- Ag2MgSiTe4 in I-4, temperature: 300: r²SCAN lattice thermal conductivity in its best direction at 300 K by the Boltzmann equation in r2SCAN 1.00 W/(m K), mean lattice thermal conductivity with one isotope of each element at 300 K by the Boltzmann equation in r2SCAN 1.01 W/(m K), share of the heat-carrying phonons' scattering that is by four-phonon collisions in r2SCAN at 300 K 26 %, free path beyond which half of the heat is carried at 300 K by the Boltzmann equation in r2SCAN 58.1 nm, lattice thermal conductivity along a at 300 K by the Boltzmann equation in r2SCAN 1.00 W/(m K), lattice thermal conductivity along b at 300 K by the Boltzmann equation in r2SCAN 1.00 W/(m K)
- Te2Se in C2, temperature: 300: r2SCAN+rVV10 lattice thermal conductivity in its best direction at 300 K by the Boltzmann equation in r2SCAN 2.84 W/(m K), mean lattice thermal conductivity with one isotope of each element at 300 K by the Boltzmann equation in r2SCAN 1.78 W/(m K), share of the heat-carrying phonons' scattering that is by four-phonon collisions at 300 K by the Boltzmann equation in r2SCAN 8.2 %, free path beyond which half of the heat is carried at 300 K by the Boltzmann equation in r2SCAN 20.7 nm, lattice thermal conductivity along a at 300 K by the Boltzmann equation in r2SCAN 1.47 W/(m K), lattice thermal conductivity along b at 300 K by the Boltzmann equation in r2SCAN 0.98 W/(m K)
- Ag6Ge4Si6P12S in I-43m, temperature: 300: r²SCAN lattice thermal conductivity in its best direction at 300 K by the Boltzmann equation in r2SCAN 0.51 W/(m K), share of the heat-carrying phonons' scattering that is by four-phonon collisions at 300 K by the Boltzmann equation in r2SCAN 18.3 %, free path beyond which half of the heat is carried at 300 K by the Boltzmann equation in r2SCAN 1.8 nm, lattice thermal conductivity along a at 300 K by the Boltzmann equation in r2SCAN 0.51 W/(m K), lattice thermal conductivity along b at 300 K by the Boltzmann equation in r2SCAN 0.51 W/(m K), lattice thermal conductivity along c at 300 K by the Boltzmann equation in r2SCAN 0.51 W/(m K)
- BaCd2Sb2 in Pnma, temperature: 300: r2SCAN+rVV10 lattice thermal conductivity in its best direction at 300 K by the Boltzmann equation in r2SCAN 1.08 W/(m K), mean lattice thermal conductivity with one isotope of each element at 300 K by the Boltzmann equation in r2SCAN 0.74 W/(m K), share of the heat-carrying phonons' scattering that is by four-phonon collisions at 300 K by the Boltzmann equation in r2SCAN 10.3 %, free path beyond which half of the heat is carried at 300 K by the Boltzmann equation in r2SCAN 9.3 nm, lattice thermal conductivity along a at 300 K by the Boltzmann equation in r2SCAN 0.53 W/(m K), lattice thermal conductivity along b at 300 K by the Boltzmann equation in r2SCAN 1.08 W/(m K)
- Ag5Mn4Ga5CrTe15 in Cm, temperature: 300: r²SCAN (remark: without scattering by electrons or spins) lattice thermal conductivity in its best direction at 300 K by the Boltzmann equation in r2SCAN 1.30 W/(m K), mean lattice thermal conductivity with one isotope of each element at 300 K by the Boltzmann equation in r2SCAN 1.27 W/(m K), lattice thermal conductivity along a at 300 K by the Boltzmann equation in r2SCAN 1.29 W/(m K), lattice thermal conductivity along b at 300 K by the Boltzmann equation in r2SCAN 1.22 W/(m K), lattice thermal conductivity along c at 300 K by the Boltzmann equation in r2SCAN 1.27 W/(m K)
- half-Heusler TiNiGe, temperature: 300: r²SCAN lattice thermal conductivity in its best direction at 300 K by the Boltzmann equation in r2SCAN 26.09 W/(m K), mean lattice thermal conductivity with one isotope of each element at 300 K by the Boltzmann equation in r2SCAN 30.18 W/(m K), share of the heat-carrying phonons' scattering that is by four-phonon collisions at 300 K by the Boltzmann equation in r2SCAN 3.9 %, free path beyond which half of the heat is carried at 300 K by the Boltzmann equation in r2SCAN 51.9 nm, lattice thermal conductivity along a at 300 K by the Boltzmann equation in r2SCAN 26.09 W/(m K), lattice thermal conductivity along b at 300 K by the Boltzmann equation in r2SCAN 26.09 W/(m K)
- GaAl3Sb4 in I-42m, temperature: 300: r2SCAN+rVV10 lattice thermal conductivity in its best direction at 300 K by the Boltzmann equation in r2SCAN 41.20 W/(m K), mean lattice thermal conductivity with one isotope of each element at 300 K by the Boltzmann equation in r2SCAN 41.46 W/(m K), share of the heat-carrying phonons' scattering that is by four-phonon collisions at 300 K by the Boltzmann equation in r2SCAN 16.3 %, free path beyond which half of the heat is carried at 300 K by the Boltzmann equation in r2SCAN 947.2 nm, lattice thermal conductivity along a at 300 K by the Boltzmann equation in r2SCAN 41.20 W/(m K), lattice thermal conductivity along b at 300 K by the Boltzmann equation in r2SCAN 41.20 W/(m K)
- LaScSe3 in Pnma, temperature: 300: r²SCAN lattice thermal conductivity in its best direction at 300 K by the Boltzmann equation in r2SCAN 1.87 W/(m K), mean lattice thermal conductivity with one isotope of each element at 300 K by the Boltzmann equation in r2SCAN 1.61 W/(m K), share of the heat-carrying phonons' scattering that is by four-phonon collisions at 300 K by the Boltzmann equation in r2SCAN 11.8 %, free path beyond which half of the heat is carried at 300 K by the Boltzmann equation in r2SCAN 14.5 nm, lattice thermal conductivity along a at 300 K by the Boltzmann equation in r2SCAN 1.87 W/(m K), lattice thermal conductivity along b at 300 K by the Boltzmann equation in r2SCAN 1.52 W/(m K)
- Zn2SbI in I-42d, temperature: 300: r2SCAN+rVV10 lattice thermal conductivity in its best direction at 300 K by the Boltzmann equation in r2SCAN 0.85 W/(m K), mean lattice thermal conductivity with one isotope of each element at 300 K by the Boltzmann equation in r2SCAN 0.85 W/(m K), share of the heat-carrying phonons' scattering that is by four-phonon collisions at 300 K by the Boltzmann equation in r2SCAN 24.3 %, free path beyond which half of the heat is carried at 300 K by the Boltzmann equation in r2SCAN 16.5 nm, lattice thermal conductivity along a at 300 K by the Boltzmann equation in r2SCAN 0.85 W/(m K), lattice thermal conductivity along b at 300 K by the Boltzmann equation in r2SCAN 0.85 W/(m K)
- LiBC in P63/mmc, temperature: 300: r²SCAN lattice thermal conductivity in its best direction at 300 K by the Boltzmann equation in r2SCAN 128.89 W/(m K), mean lattice thermal conductivity with one isotope of each element at 300 K by the Boltzmann equation in r2SCAN 107.86 W/(m K), share of the heat-carrying phonons' scattering that is by four-phonon collisions at 300 K by the Boltzmann equation in r2SCAN 11.3 %, free path beyond which half of the heat is carried at 300 K by the Boltzmann equation in r2SCAN 41.2 nm, lattice thermal conductivity along a at 300 K by the Boltzmann equation in r2SCAN 128.89 W/(m K), lattice thermal conductivity along b at 300 K by the Boltzmann equation in r2SCAN 128.89 W/(m K)
- Sc2Ga3HO6F in P2/m, temperature: 300: r²SCAN lattice thermal conductivity in its best direction at 300 K by the Boltzmann equation in r2SCAN 20.33 W/(m K), mean lattice thermal conductivity with one isotope of each element at 300 K by the Boltzmann equation in r2SCAN 10.68 W/(m K), share of the heat-carrying phonons' scattering that is by four-phonon collisions at 300 K by the Boltzmann equation in r2SCAN 8.0 %, free path beyond which half of the heat is carried at 300 K by the Boltzmann equation in r2SCAN 76.4 nm, lattice thermal conductivity along a at 300 K by the Boltzmann equation in r2SCAN 7.83 W/(m K), lattice thermal conductivity along b at 300 K by the Boltzmann equation in r2SCAN 20.33 W/(m K)
- BaWO4 in P21/c, temperature: 300: r²SCAN lattice thermal conductivity in its best direction at 300 K by the Boltzmann equation in r2SCAN 1.45 W/(m K), mean lattice thermal conductivity with one isotope of each element at 300 K by the Boltzmann equation in r2SCAN 1.13 W/(m K), share of the heat-carrying phonons' scattering that is by four-phonon collisions at 300 K by the Boltzmann equation in r2SCAN 12.8 %, free path beyond which half of the heat is carried at 300 K by the Boltzmann equation in r2SCAN 7.6 nm, lattice thermal conductivity along a at 300 K by the Boltzmann equation in r2SCAN 0.71 W/(m K), lattice thermal conductivity along b at 300 K by the Boltzmann equation in r2SCAN 1.45 W/(m K); vs experiment: BaWO4 (I41/a): thermal conductivity 2.32 W/(m K) (in the basal plane, at 323 K, by the laser flash method, on a single crystal)
- BaMgHgSb2 in Pnma, temperature: 300: r2SCAN+rVV10 lattice thermal conductivity in its best direction at 300 K by the Boltzmann equation in r2SCAN 0.67 W/(m K), mean lattice thermal conductivity with one isotope of each element at 300 K by the Boltzmann equation in r2SCAN 0.45 W/(m K), share of the heat-carrying phonons' scattering that is by four-phonon collisions at 300 K by the Boltzmann equation in r2SCAN 19.9 %, free path beyond which half of the heat is carried at 300 K by the Boltzmann equation in r2SCAN 6.7 nm, lattice thermal conductivity along a at 300 K by the Boltzmann equation in r2SCAN 0.29 W/(m K), lattice thermal conductivity along b at 300 K by the Boltzmann equation in r2SCAN 0.67 W/(m K)
- BeB2O4 in I-42d, temperature: 300: r²SCAN lattice thermal conductivity in its best direction at 300 K by the Boltzmann equation in r2SCAN 144.32 W/(m K), mean lattice thermal conductivity with one isotope of each element at 300 K by the Boltzmann equation in r2SCAN 149.29 W/(m K), share of the heat-carrying phonons' scattering that is by four-phonon collisions at 300 K by the Boltzmann equation in r2SCAN 1.5 %, free path beyond which half of the heat is carried at 300 K by the Boltzmann equation in r2SCAN 144.1 nm, lattice thermal conductivity along a at 300 K by the Boltzmann equation in r2SCAN 144.32 W/(m K), lattice thermal conductivity along b at 300 K by the Boltzmann equation in r2SCAN 144.32 W/(m K)
- GeSi2As in R-3m, temperature: 300: r2SCAN+D4 lattice thermal conductivity in its best direction at 300 K by the Boltzmann equation in r2SCAN 55.11 W/(m K), mean lattice thermal conductivity with one isotope of each element at 300 K by the Boltzmann equation in r2SCAN 41.77 W/(m K), share of the heat-carrying phonons' scattering that is by four-phonon collisions at 300 K by the Boltzmann equation in r2SCAN 7.7 %, free path beyond which half of the heat is carried at 300 K by the Boltzmann equation in r2SCAN 144.6 nm, lattice thermal conductivity along a at 300 K by the Boltzmann equation in r2SCAN 55.11 W/(m K), lattice thermal conductivity along b at 300 K by the Boltzmann equation in r2SCAN 55.11 W/(m K)
- tetragonal arsenic(V) oxide: r²SCAN lattice thermal conductivity in its best direction at 300 K by the Boltzmann equation in r2SCAN 8.67 W/(m K)